First-principles data

In experiments on NaGaO2 (Pna21), the volume is 13.12 Å³/atom (diffraction). According to r²SCAN+rVV10, NaGaO2 (sodium gallate) (space group Pnma, #62) has an atomic volume of 12.2 Å^3/atom.